Computed values

We ran PET-MAD-S 1.6 (machine-learned potential) on Zr₃NbTi₄Si₈ (zirconium niobium titanium silicide) (space group Pmm2, orthorhombic) (under biaxial strain of +1.6% in the (010) plane) and found that its energy relative to the unstrained cell is 4.302 meV/atom and its mean in-plane stress, positive in tension is 2.593 GPa.
In experiments on ZnS (F-43m), the band gap is 3.68 eV (zincblende, 300 K). We ran GW (G₀W₀@PBE) on zinc-blende ZnS (space group F-43m) and found that its calculated band gap is 3.33 eV.
When Sc₂PCl₃ (space group P4/mmm, tetragonal) (under uniaxial strain of +3% in the [110] direction, other dimensions fixed) is calculated with PBEsol, the density of states within about 0.2 eV of the Fermi level is 0.327 states/eV per atom, the energy relative to the unstrained cell is 6.915 meV/atom and the uniaxial stress, positive in tension is 3.450 GPa.
As measured, WO3 (P4/ncc) has a volume of 13.74 Å³/atom (diffraction). We ran PET-OMAD-S (machine-learned potential) on tetragonal WO₃ (space group P4/ncc, tetragonal) and found that its volume is 13.7 Å³ per atom.
We ran MACE-MPA-0 (machine-learned potential) on TaNbO₅ (tantalum niobium oxide) (space group P2/m, monoclinic) (under biaxial strain of +2.25% in the (001) plane) (remark: doubtful: it relaxed to a cell whose proportions differ from the given one's by over 8%) and found that its energy relative to the unstrained cell is 3.842 meV/atom and its mean in-plane stress, positive in tension is 1.464 GPa.
We ran PW91 on CsCl-type LiAg (remark: without LO-TO splitting) and found that its highest zone-center phonon frequency is 328 cm⁻¹.
We ran LDA on ZrSeTe (space group P-6m2) (+2% uniaxial strain along [11-20], other dimensions held) (remark: doubtful) and found that its density of states within about 0.2 eV of the Fermi level is 0.387 states/eV per atom.
When unstrained BN (P63/mmc) is measured, the volume is 9.04 Å³/atom (diffraction). We ran LDA on hexagonal BN (+1.5% axial strain in the [11̄00] direction) and found that its volume is 8.7 Å³ per atom.
When CsCl-type LiAu (under biaxial strain of +3% in the (111) plane) is calculated with r2SCAN, the density is 11.06 g/cm³, the mean distance to the nearest neighbour is 2.636 Å and the shortest distance from Li to its first shell of neighbours is 2.636 Å.
When Hg₄S₂TeSe (space group P4̄m2, tetragonal) (under biaxial strain of +3.6% in the (110) plane) is calculated with B3LYP (remark: doubtful: the step to a band edge, which was taken from another method's bands, may not hold here), the calculated smallest direct gap is 0.480 eV.
We ran PBEsol on Sr₂ZrPbO₆ (strontium zirconium lead oxide) (space group Pmm2, orthorhombic) and found that its hole mass (harmonic mean over directions) is 1.359 m_e.
We ran LDA on InGaSe₂ (indium gallium selenide) (space group I222, orthorhombic) ((001) plane strained biaxially by +3.6%, remaining dimensions unchanged) and found that its calculated band gap is 0.21 eV.
We ran PBEsol on La₅N₄Sb (space group C2/m, monoclinic) and found that its volume is 21.9 Å³ per atom.
When ZnFeO2 (space group P4/mmm) is calculated with LDA, the net magnetic moment is 1.00 μB per atom.
When Pb₂TiSnO₆ (lead titanium tin oxide) (space group P4/mmm, tetragonal) is calculated with PW91, the hole mass (harmonic mean over directions) is 0.479 m_e.
When Zr₈CN₇ (space group C2/m, monoclinic) is calculated with PBE, the shortest distance from Zr to its first shell of neighbours is 2.290 Å and the longest distance from Zr to its first shell of neighbours is 2.333 Å.
When KAu₃S₂ (potassium gold sulfide) (space group C2/m, monoclinic) (under biaxial strain of -2.25% in the (001) plane) is calculated with PBE+D3 (remark: doubtful), the hole mass (harmonic mean over directions) is 0.343 m_e.
When VGeSi (space group I4mm, tetragonal) is calculated with PBEsol, the density of states at the Fermi level is 0.428 states/eV per atom and the mean Fermi velocity is 4.919 10⁵ m/s.
We ran PBEsol on intermetallic Co₂NiCu (space group Cm, monoclinic) and found that its volume is 10.6 Å³ per atom.
We ran PBEsol on HfZrO₄ (hafnium zirconium oxide) (space group Pc, monoclinic) (remark: doubtful) and found that its hole mass (harmonic mean over directions) is 2.485 m_e.
We ran PET-OMAD-S (machine-learned potential) on intermetallic Sc₂PtPd (space group Fm3̄m, cubic) (remark: without LO-TO splitting) and found that its highest zone-center phonon frequency is 252 cm⁻¹.
We ran PBE on Si₂CGe (space group R3m, rhombohedral) (under biaxial strain of +1.5% in the (0001) plane) and found that its calculated band gap is 0.00 eV.
We ran PET-OMat-S (machine-learned potential) on BaCaZr₂O₆ (barium calcium zirconium oxide) (space group Imm2, orthorhombic) (-0.75% axial strain in the [100] direction) and found that its energy relative to the unstrained cell is 0.529 meV/atom and its uniaxial stress, positive in tension is -1.567 GPa.
We ran PBE on ZrTaC2 (space group P4/mmm) (-1.6% biaxial strain in the (001) plane) and found that its volume is 11.7 Å³ per atom.
When LiHV₂O₆ (space group R3, rhombohedral) is calculated with PET-OMAD-S (machine-learned potential), the lowest optical phonon at the zone centre (negative if imaginary) is -1435 cm⁻¹.
When SnGe₄ (tin germanide) (space group R3m, rhombohedral) is calculated with MACE-MPA-0 (machine-learned potential), the formation energy is 0.04 eV per atom.
Experimentally, WMoS2Se2 (alloy, P63/mmc) has an optical gap of 1.74 eV (nanostructure, UV-Vis absorbance). When WMoS₂Se₂ (space group Cm, monoclinic) (under biaxial strain of +1.5% in the (100) plane) is calculated with PBE0@PBE, the calculated smallest direct gap is 2.567 eV.
We ran PBEsol on Ga₃AlO₆ (gallium aluminum oxide) (space group Cm, monoclinic) and found that its volume is 10.2 Å³ per atom.
When NaLi₂F₃ (sodium lithium fluoride) (space group P2/m, monoclinic) (under biaxial strain of -0.5% in the (010) plane) is calculated with PBEsol, the energy relative to the unstrained cell is 0.375 meV/atom and the mean in-plane stress, positive in tension is -0.658 GPa.
When W₄MnSi (tungsten manganese silicide) (space group P4/mcc, tetragonal) is calculated with PBE, the volume is 14.7 Å³ per atom.
We ran PBE on MgCuPCl (space group Pmm2) (-1.5% uniaxial strain along [100]) and found that its lattice constant a is 3.444 Å, its lattice constant b is 4.262 Å, its lattice constant c is 6.148 Å, its density is 2.839 g/cm³, its mean distance to the nearest neighbour is 2.323 Å and its shortest distance from P to its first shell of neighbours is 2.204 Å.
When MnFeCu3Ni3 (space group P-4m2) is calculated with PET-OMat-S (machine-learned potential), the shear modulus (Hill average) is 62.91 GPa, the Young's modulus (Hill average) is 165.9 GPa, the elastic constant C11 is 195.8 GPa, the elastic constant C12 is 130.6 GPa, the elastic constant C13 is 129.5 GPa and the elastic constant C33 is 198.7 GPa.